{"formula": "silver tantalum oxide AgTaO₃", "sg": "C2/m", "case": "ε_biax = -0.8% in the (010) plane", "xc": "HSE06", "calculated band gap [eV]": 3.31}
{"formula": "rhombohedral perovskite KNbO₃", "xc": "r2SCAN0", "calculated band gap [eV]": 4.79}
{"formula": "ordered Sc₀.₅Al₀.₅N", "sg": "R3̄m", "case": "under 10 GPa pressure", "xc": "mBJ", "calculated band gap [eV]": 1.68}
{"formula": "AgCdGeNaSe₄", "sg": "I4̄", "case": "+1% uniaxial deformation along [100], cell otherwise fixed", "xc": "DD-RSH-CAM", "calculated band gap [eV]": 2.31}
{"formula": "Y-Au-Li compound Y₄Au₃Li", "sg": "P4/mmm", "case": "ε_biax = +1.2% in the (001) plane", "xc": "PBEsol", "calculated band gap [eV]": 0.00}
{"formula": "ordered In₀.₂₅Al₀.₇₅Sb", "sg": "Pmm2", "xc": "HSE06", "calculated band gap [eV]": 1.52}
{"formula": "ordered Ta₀.₅Nb₀.₅P₂", "sg": "P1", "xc": "r2SCAN+rVV10+SOC", "calculated band gap [eV]": 0.00}
{"formula": "bismuth indium sulfide BiInS₃", "sg": "P2₁/m", "case": "ε_biax = +1.6% in the (010) plane", "xc": "HSE06", "calculated band gap [eV]": 2.09, "expt.": "BiInS3 (Pnma): band gap 1.3 eV (film, 500 nm, optical absorption)"}
{"formula": "Zn5CdTe5Se", "sg": "Cm", "xc": "GW (G₀W₀@HSE06)", "calculated band gap [eV]": 2.02}
{"formula": "PRu₂SiSr", "sg": "I4mm", "xc": "revTPSS", "calculated band gap [eV]": 0.00}
{"formula": "Cs2Al2As2S", "sg": "C2/m", "xc": "r2SCAN+SOC", "calculated band gap [eV]": 2.00}
{"formula": "Zr-Nb-Pd-Ga compound ZrNbPd₂Ga₂", "sg": "Pm", "xc": "PBEsol", "calculated band gap [eV]": 0.00}
{"formula": "MoTi2SiC4", "sg": "P3m1", "xc": "HSE06", "calculated band gap [eV]": 0.00}
{"formula": "Ti-Fe-Zn-Cd compound Ti₈Fe₂ZnCd", "sg": "I4/mmm", "case": "+1.5% strain applied along the [001] axis", "xc": "HSE06", "calculated band gap [eV]": 0.00}
{"formula": "AgBS2", "sg": "C2/c", "case": "-1% biaxial strain in the (001) plane", "xc": "ωB97X", "remark": "doubtful: the step to a band edge, which was taken from another method's bands, may not hold here", "calculated band gap [eV]": 7.33}
{"formula": "CoV2S6", "sg": "C2/m", "case": "on the lattice of MnV2S6", "xc": "HISS", "calculated band gap [eV]": 0.00}
{"formula": "Al₂SSe₂", "sg": "Cm", "xc": "LDA", "calculated band gap [eV]": 1.06}
{"formula": "Cs₂PbSSe₃Zn₂", "sg": "Cm", "xc": "HSE06", "calculated band gap [eV]": 2.14}
{"formula": "Nb-Ni compound NbNi₃", "sg": "P6₃/mmc", "xc": "r2SCAN", "calculated band gap [eV]": 0.00}
{"formula": "HfSeH2", "sg": "Pmn21", "xc": "r2SCAN", "calculated band gap [eV]": 0.39}
{"formula": "CGe₄", "sg": "R3m", "case": "ε_biax = +2% in the (0001) plane", "xc": "HSE06", "calculated band gap [eV]": 0.00}
{"formula": "MgS₃Se₃Zn₅", "sg": "P3m1", "xc": "r2SCAN", "calculated band gap [eV]": 2.05}
{"formula": "FeSi-type RuSi", "case": "-1.5% strain applied along the [001] axis", "xc": "HISS", "calculated band gap [eV]": 0.91, "expt.": "unstrained RuSi (P213): band gap 0.26 eV (electrical transport)"}
{"formula": "CN₂Zn", "sg": "I4̄2d", "case": "under 2 GPa pressure", "xc": "PBEsol", "calculated band gap [eV]": 3.53, "expt.": "CN2Zn (I-42d) at ambient pressure: band gap 4.32 eV (indirect gap)"}